First-principles data

CdBH5 (space group C2/c), -1% (001) biaxial strain by DFT-HSE06 → atomic volume 10.3 Å3/atom
LaCu3As2 (lanthanum copper arsenide) (space group P-3m1) by DFT-r2SCAN → atomic volume 17.4 Å3/atom
C26H16 (space group P-1), at 2 GPa by rVV10 (remark: doubtful: the cell isn't fully relaxed) → atomic volume 8.1 Å3/atom [expt.: C26H16 (P-1) at ambient pressure: volume 9.28 Å³/atom (123 K, diffraction)]
CaRhO (calcium rhodium oxide) (space group P4_2/mmc) by SevenNet-l3i5 (machine-learned potential) → atomic volume 16.8 Å3/atom